DFT results

Compound	Space group	System	Functional	Remark	Result	observed
K2SrCd2Te4	C2/m	-	DFT-PBEsol	-	computed smallest direct gap 1.260 eV	-
Sc$_{3}$InN$_{4}$	No. 44	-	DFT (LDA)	-	computed smallest direct gap 1.799 eV	-
CO2	P42/mnm	at 2 GPa	hybrid DFT (HSE06)	-	computed smallest direct gap 9.233 eV	-
Zn$_{4}$Mg$_{3}$Te$_{7}$	No. 8	-	M05-2X	-	computed smallest direct gap 4.797 eV	-
PbSrTe$_{2}$	No. 123	-	DFT (r2SCAN)	-	computed smallest direct gap 1.452 eV	-
Zr3TiO8	I-42m	+1.6% biaxial strain in the (001) plane	DFT (r2SCAN)	-	computed smallest direct gap 3.822 eV	-
C$_{20}$H$_{8}$Cl$_{4}$N$_{2}$	No. 14	at 2 GPa	HSE06+D3(BJ)	-	computed smallest direct gap 0.867 eV	-
BiAsSe$_{2}$Te	No. 166	-	mBEEF	-	computed smallest direct gap 0.854 eV	-
CaZn2O3	P3m1	-	HSE06@PBE	-	computed smallest direct gap 2.977 eV	-
stishovite (SiO2)	P42/mnm	-	r²SCAN+D3(BJ)	-	computed smallest direct gap 6.757 eV	optical gap 8.75 eV (single crystal, 290 K, optical absorption threshold)
Zn$_{6}$MgTe$_{7}$	No. 160	+1.5% biaxial strain in the (11-20) plane	hybrid DFT (HSE06)	-	computed smallest direct gap 2.084 eV	-
anatase-type zirconia	-	-	optB88-vdW	-	computed smallest direct gap 4.096 eV	ZrO2 (monoclinic, P21/c): smallest direct gap 5.3 eV (electron energy loss spectroscopy)
Sr2TeSeV4O16	C2/m	at 6 GPa	DFT-PBEsol	-	computed smallest direct gap 1.347 eV	-
AlFeNaH$_{6}$	No. 149	+0.75% biaxial strain in the (0001) plane	GLLB-SC	-	computed smallest direct gap 2.867 eV	-
C2H2Cl4	P21/c	-	PBE0-1/3	-	computed smallest direct gap 8.435 eV	-
K4NaLiB2P4	Cm	at 1 GPa	hybrid DFT (HSE06)	-	computed smallest direct gap 2.679 eV; median energy of the optical transitions 5.144 eV	-
LaTlSeTe	R3m	-	AM05	-	computed smallest direct gap 2.019 eV	-
Sc3IrO6	R-3	-	MS1	-	computed smallest direct gap 2.444 eV	-
Ge$_{2}$SnSiO$_{8}$	No. 47	-1% uniaxial strain along [001]	evGW0@PBEsol	-	computed smallest direct gap 4.194 eV	-
ZrCd$_{6}$O$_{8}$	No. 225	at 2 GPa	mBEEF	-	computed smallest direct gap 0.805 eV	-
TaLa$_{3}$S$_{7}$	No. 63	+3% biaxial strain in the (001) plane, other dimensions held	M06-2X	-	computed smallest direct gap 4.434 eV	-
Pb$_{2}$KF$_{5}$	No. 139	-	rev-vdW-DF2	-	computed smallest direct gap 3.931 eV	-
GeAs$_{4}$S$_{7}$	No. 164	on the lattice of GeSb4S7	rev-vdW-DF2	doubtful: the gap is so narrow that the bands may be crossed or inverted	computed smallest direct gap 0.587 eV	-
RbInMo2O8	P-3m1	-	hybrid DFT (HSE06)	-	computed smallest direct gap 5.833 eV	-
TiSnPtS6	P3m1	on the lattice of ZrSnPtS6	rev-vdW-DF2	-	computed smallest direct gap 0.278 eV	-
CaP$_{4}$	No. 14	-	DFT (r2SCAN)	-	computed smallest direct gap 1.177 eV	-
ramsdellite TiO2	Pnma	-1.5% uniaxial strain along [010]	mBEEF	-	computed smallest direct gap 3.176 eV	unstrained TiO2 (anatase, I41/amd): smallest direct gap 3.98 eV (experiment quoted from earlier work)
CsIBr$_{6}$	No. 148	-	hybrid DFT (HSE06)	-	computed smallest direct gap 2.664 eV; median energy of the optical transitions 4.368 eV	-
C$_{5}$H$_{4}$N$_{2}$O$_{3}$Se$_{2}$	No. 2	-	N12-SX	-	computed smallest direct gap 3.186 eV	-
α-germanium monosulfide	-	+5.4% shear strain between [100] and [010]	hybrid DFT (HSE06)	-	computed smallest direct gap 1.691 eV	unstrained GeS (Pnma): smallest direct gap 1.7 eV (single crystal, 20 K, photoreflectance)
Ba2CaSe3	P-3m1	on the lattice of Ba2CaS3	hybrid DFT (HSE06)	-	computed smallest direct gap 2.977 eV	-
ZnPbSSe	No. 8	-	hybrid DFT (HSE06)	-	computed smallest direct gap 1.871 eV	-